* Nb3Mo3PbGe (R3): HSE12 atomic volume 16.7 Å^3/atom
* AgAlO2 (Pna21): MS1 calculated maximum bandgap in the neighbourhood of the Fermi energy 1.066 eV, calculated energy of the lowest unoccupied state relative to the highest occupied state 1.066 eV [lab value: band gap = 2.95 eV (orthorhombic β)]
* V3Ru2 (P4/mmm): vdW-DF3-opt1 density of states within about 0.2 eV of the Fermi energy 1.156 states/eV per atom
* (100) CaMg2Cu4 surface (I4/mmm), 9.9-Å-thick slab: DFT (PBEsol) surface energy 1.31 J/m^2
* magnesium sesquicarbide (Mg2C3) (C2/m), (100) surface, 9.3-Å-thick slab: hybrid DFT (HSE06) calculated direct band gap 1.796 eV
* La2PtGa (P2_1/m): DFT-LDA (remark: doubtful: it includes the strain energy of another functional's geometry) formation energy from the elements -0.78 eV atom⁻¹
* VS2N3Cl2 (P-1): DFT-LDA calculated maximum bandgap in the neighbourhood of the Fermi energy 0.502 eV, calculated energy of the lowest unoccupied state relative to the highest occupied state 0.502 eV
* Lu2SiO5 (P21/c), Zn substituting for Si, 1 in 4: hybrid DFT (HSE06) calculated maximum bandgap in the neighbourhood of the Fermi energy 4.127 eV, calculated energy of the lowest unoccupied state relative to the highest occupied state 0.722 eV, total spin moment per cell 2 Bohr magnetons, maximum atom-resolved spin moment 0.612 Bohr magnetons [lab value: undoped Lu2SiO5 (C2/c): optical gap = 6.6 eV (8 K)]
* (110) Hf5Ru4Zn surface (P4/mmm), 9.1-Å-thick slab: r2SCAN+SOC work function 4.41 eV
* Fr3IrF6 (Fm-3m): DFT (PBEsol) calculated maximum bandgap in the neighbourhood of the Fermi energy 1.934 eV, calculated energy of the lowest unoccupied state relative to the highest occupied state 1.934 eV
* FeAuZn (P4/nmm), (110) surface, 8.3 Å film: hybrid DFT (HSE06) work function 4.66 eV
* SrIrO4 (C2/c), (001) surface, 7.6 Å film: DFT (r2SCAN) work function 5.28 eV